Computed values

Compound; Space group; System; expt.; Functional; Remark; Result
chalcopyrite magnesium silicon arsenide; I-42d; biaxial ε_∥ = -3%, (110) plane; unstrained MgSiAs2 (I-42d): optical gap = 1.83 eV (at an unstated temperature); mTASK; -; calculated energy band gap 2.14 eV
Heusler ZrPd2Al; Fm-3m; -; -; WC; -; volume per atom 16.3 Å^3/atom
Pb4CdSe5; R-3m; -; -; PBEsol; without LO-TO splitting; highest phonon wavenumber at q = 0 (without LO–TO splitting) 152 cm^-1
Ga3AlNP3; Pmm2; -; -; r2SCAN; -; heat of formation -0.44 eV atom⁻¹
cobalt aluminum gallium silicide Co₂Al₂GaSi; Imma; -; -; PBEsol+DMFT; -; "maximum PM-phase persistent d-shell moment 0.175 μ_B; largest instantaneous d-shell magnetic moment 1.337 μ_B; mass enhancement factor 1.300"
lead mercury zinc telluride PbHg₂ZnTe₄; P-4m2; -; -; PBEsol; -; heat of formation -0.16 eV atom⁻¹
Sc₃SiTeSe; Imm2; -; -; r2SCAN; -; "volumetric mass density 4.601 g/cm^3; mean nearest-neighbor separation 2.719 Å; Se–neighbour distance averaged over the 6 closest atoms 2.822 Å; Te–neighbour distance averaged over the 6 closest atoms 2.913 Å"
Pd3Si2; R-3m; +1.2% biaxial strain in the (0001) plane; -; HSE06; -; volume per atom 14.6 Å^3/atom